First-principles data

## ordered BaZr₀.₅Ti₀.₅O₃ (space group P4/mmm, No. 123), superlattice with 1/1 periodicity
PBE+U results
calculated band gap: 2.13 eV
experiment: BaZr0.5Ti0.5O3 (alloy, Pm-3m): band gap = 3.3 eV (diffuse reflectance)

## 3C-gallium phosphide
GW (G0W0@LDA) results
calculated band gap: 2.27 eV
experiment: band gap = 2.27 eV (zincblende, 300 K, indirect)

## ordered InAl₀.₅Ga₀.₅O₃ (space group R3, No. 146), superlattice with 1/1 periodicity
GW (G0W0@PBE) results
calculated band gap: 3.37 eV

## magnesium telluride (space group Fm-3m, No. 225)
HSE06@PBE results
calculated band gap: 1.07 eV
experiment: MgTe (phase not stated): band gap = 3.5 eV (approximate value)

## BiScSe₂Te, two-dimensional structure, bilayer, parallel stacking, Te over Sc
DFT-HSE06 results
calculated band gap: 0.54 eV

## In₂NaSr (space group Fm-3m, No. 225)
DFT-r2SCAN results
calculated band gap: 0.00 eV

## ordered W₀.₅Mo₀.₅SeTe (space group P3m1, No. 156)
PBE+rVV10L results
calculated band gap: 0.74 eV

## ordered In₀.₅Ga₀.₂₅Al₀.₂₅P (space group Pmm2, No. 25)
GLLB-SC results
calculated band gap: 2.18 eV
experiment: In0.5Ga0.25Al0.25P (alloy, F-43m): band gap = 2.25 eV (disordered alloy, at direct-indirect crossover composition)

## WTaS₂Se₂ (space group Pm, No. 6)
rev-vdW-DF2 results
calculated band gap: 0.00 eV

## NbHfCN (space group P3m1, No. 156)
DFT-r2SCAN results
calculated band gap: 0.00 eV

## ordered GaSe₀.₅S₀.₅, two-dimensional structure, bilayer, one layer rotated by 180°, S directly above Se
HSE06@PBE results
calculated band gap: 2.66 eV

## ordered W₀.₅Mo₀.₅SeS (space group P3m1, No. 156), superlattice with 2/2 periodicity
B3LYP results
calculated band gap: 1.61 eV
experiment: W0.5Mo0.5SeS (alloy, P63/mmc): optical gap = 1.74 eV (nanostructure, UV-Vis absorbance)

## SnHfS₃Se (space group P3m1, No. 156)
GLLB-SC results
calculated band gap: 1.24 eV

## RuFe2 (space group Fmmm)
revTPSS results
calculated band gap: 0.00 eV

## Al₂YLaO₆ (space group R32, No. 155), superlattice with 1/1 periodicity
GW (G0W0@PBE) results
calculated band gap: 6.89 eV

## Ta3Nb3Sb2 (space group R32), 1 + 1 superlattice
WC results
calculated band gap: 0.00 eV

## indium monosulfide, two-dimensional structure, 2L, parallel orientation, S eclipsing S
PBE+D3(BJ) results
calculated band gap: 1.52 eV

## Cu₄YCeSi₂Ge₂ (space group P4mm, No. 99), superlattice with 1/1 periodicity
DFT-PBEsol results
calculated band gap: 0.00 eV

## Zn₃SSeTe (space group Cm, No. 8)
vdW-DF-cx results
calculated band gap: 1.11 eV

## Al2TeSe, sheet, two layers, turned 180°, Se over Te
HSE06@PBE results
calculated band gap: 1.99 eV

## PtSeTe, two-dimensional structure, bilayer, parallel stacking, Te over Se
HSEsol results
calculated band gap: 0.71 eV

## osmium (space group P6₃/mmc, No. 194)
DFT-PBE results
calculated band gap: 0.00 eV
experiment: band gap = 0 eV (a metal, no gap)

## ordered Cd₀.₂₅Hg₀.₂₅Zn₀.₅S₀.₅Se₀.₅ (space group P3m1, No. 156), superlattice with 2/2 periodicity
HSE06@PBE results
calculated band gap: 1.49 eV

## Zn₂Cd₄PtPd (space group Pmm2, No. 25), superlattice with 1/1 periodicity
DFT-PBE results
calculated band gap: 0.00 eV